Computed values

## monoclinic PbHg5S6 (Pm)
SevenNet-l3i5+D3(BJ) (machine-learned potential) results
remark: without LO-TO splitting
highest optical phonon frequency at Γ: 294 1/cm

## tetragonal Ga2AlPAs2 (I-4m2)
PET-MAD-S 1.6 (machine-learned potential) results
remark: without LO-TO splitting
highest optical phonon frequency at Γ: 387 1/cm

## Ru2PtNi (P4/mmm)
DFT-PBEsol results
remark: without LO-TO splitting
highest optical phonon frequency at Γ: 212 1/cm

## Cd2SiO4 (I4/mmm)
DFT-PBE results
remark: without LO-TO splitting
highest optical phonon frequency at Γ: 746 1/cm

## TiSiC2 (P3m1)
r²SCAN+rVV10 results
remark: without LO-TO splitting
highest optical phonon frequency at Γ: 751 1/cm

## WMoS2Se2, 2D slab, +2.25% biaxial strain in its plane
PET-OMat-S (machine-learned potential) results
remark: without LO-TO splitting
highest optical phonon frequency at Γ: 389 1/cm

## monoclinic TiNiGeSi (Pm)
MACE-MPA-0 (machine-learned potential) results
remark: without LO-TO splitting
highest optical phonon frequency at Γ: 312 1/cm

## tetragonal CsAgPb2I6 (P4/mmm)
PET-OMAD-S (machine-learned potential) results
remark: without LO-TO splitting
highest optical phonon frequency at Γ: 135 1/cm

## rhombohedral ordered In0.2Sc0.8N (R-3m)
DFT-PBE results
remark: without LO-TO splitting
highest optical phonon frequency at Γ: 625 1/cm

## cubic SrHg (Pm-3m)
MACE-MPA-0 (machine-learned potential) results
remark: without LO-TO splitting
highest optical phonon frequency at Γ: 76 1/cm

## cubic NbC (F-43m)
LDA+SOC results
remark: without LO-TO splitting
highest optical phonon frequency at Γ: 614 1/cm
lab value: NbC (Fm-3m): zone-centre TO phonon = 17 THz (zone-centre optical mode, TO and LO not distinguished)

## trigonal ScInAlN3 (P3m1)
MACE-MPA-0 (machine-learned potential) results
remark: without LO-TO splitting
highest optical phonon frequency at Γ: 615 1/cm

## tetragonal Ca2ZnN2 (I4/mmm)
DFT-PBE results
remark: without LO-TO splitting
highest optical phonon frequency at Γ: 657 1/cm

## trigonal GeSi5 (P3m1), +0.75% biaxial strain in the (0001) plane
PET-OMat-S (machine-learned potential) results
remark: without LO-TO splitting
highest optical phonon frequency at Γ: 489 1/cm

## orthorhombic BaGa2Al2 (Imm2)
MACE-MPA-0 (machine-learned potential) results
remark: without LO-TO splitting
highest optical phonon frequency at Γ: 276 1/cm

## trigonal CoNiTe2 (P-3m1), at 20 GPa
CHGNet 0.3.0 (machine-learned potential) results
remark: without LO-TO splitting
highest optical phonon frequency at Γ: 236 1/cm

## cubic Pd2Si (Fm-3m), +1.5% biaxial strain in the (001) plane, other dimensions held
PET-OMat-S (machine-learned potential) results
remark: without LO-TO splitting
highest optical phonon frequency at Γ: 287 1/cm

## CuPt-ordered InGaP2 (R3m), at 4.5 GPa
GFN1-xTB (tight binding) results
remark: without LO-TO splitting
highest optical phonon frequency at Γ: 378 1/cm
lab value: InGaP2 (alloy, F-43m) at ambient pressure: highest zone-centre phonon = 372 cm⁻¹ (infrared transmission)

## MnInO3 (R3m)
CHGNet 0.3.0 (machine-learned potential) results
remark: not the ground state; without LO-TO splitting
highest optical phonon frequency at Γ: 544 1/cm
lab value: MnInO3 (hexagonal ferroelectric P6_3cm, P63cm): highest zone-centre phonon = 680 cm⁻¹ (10 K, polarised Raman spectroscopy)

## orthorhombic RuAg3 (Cmmm)
PET-OMat-S (machine-learned potential) results
remark: without LO-TO splitting
highest optical phonon frequency at Γ: 183 1/cm

## trigonal FeAlNAs (P3m1)
PET-OMat-S (machine-learned potential) results
remark: not the ground state; without LO-TO splitting
highest optical phonon frequency at Γ: 649 1/cm

## MoSi2-type Au2Al, at 16 GPa
EAM (force field) results
remark: without LO-TO splitting
highest optical phonon frequency at Γ: 266 1/cm

## tetragonal ordered Ga0.5Al0.5N (P4/mmm)
DFT-PBEsol results
remark: without LO-TO splitting
highest optical phonon frequency at Γ: 641 1/cm

## InTe, 2D slab, on the lattice of InSe
DFT-PBE results
remark: without LO-TO splitting
highest optical phonon frequency at Γ: 212 1/cm